Cs2NaCoF6 (R-3m): calculated and measured properties

### Lattice constant a
| source | value | notes |
|---|---|---|
| DFT-PBEsol | 6.215 Å | calculated |
| DFT-r2SCAN | 6.257 Å | calculated |
| lab | 6.24 Å | 12L elpasolite, Cs2NaCrF6 type |

### Lattice constant c
| source | value | notes |
|---|---|---|
| DFT-PBEsol | 30.14 Å | calculated |
| DFT-r2SCAN | 30.01 Å | calculated |
| lab | 30.3 Å | 12L elpasolite, Cs2NaCrF6 type |
| lab | 30.32 Å | powder, X-ray diffraction |